First-principles data

Formula	Space group	Case	Method	Remark	Result	expt.
TiTaSe$_{4}$	Cmmm, #65	-	PBEsol	-	mean atomic volume 22 Å³ per atom	-
RuSe$_{2}$	Pnnm, #58	-2.4% [010] uniaxial strain, lateral dimensions fixed	PBE0	-	computed energy gap 2.1 eV	unstrained RuSe2 (Pa-3): band gap = 0.76 eV (single crystal, optical absorption)
Ti4Cr3N7	C2/m	on the lattice of Zr4Cr3N7	HSE03	doubtful	largest atomic spin magnetic moment 3.086 μB	-
Ge$_{2}$Al$_{2}$S$_{5}$	P-3m1, #164	-	LDA	-	lowest zone-center optical phonon frequency (negative if imaginary) -47.46 1/cm	-
Tl$_{2}$AgTiF$_{6}$	Fm-3m, #225	-	PBEsol	-	density of states within about 0.2 eV of the Fermi energy 0.745 states/eV per atom; Voigt–Reuss–Hill shear modulus 4.26 GPa; VRH Young's modulus 12.28 GPa; elastic modulus C$_{11}$ 55.30 GPa; elastic modulus C$_{12}$ 26.40 GPa; elastic modulus C$_{44}$ 1.26 GPa	-
Mg$_{3}$CdZn$_{2}$O$_{6}$	Cm, #8	-	PBEsol	-	formation energy from the elements -2.0 eV/atom	-
HgCdSeTe	Pmm2, #25	-	r2SCAN	-	mean atomic volume 32 Å³ per atom	-
SbTaSe$_{4}$	P-6m2, #187	ε$_{biax}$ = -3% in the (0001) plane	PBE+D3(BJ)	-	density of states within about 0.2 eV of the Fermi energy 0.642 states/eV per atom; E$_{strain}$ 22.32 meV/atom; half-trace of the in-plane stress tensor (compression negative) -5.157 GPa	-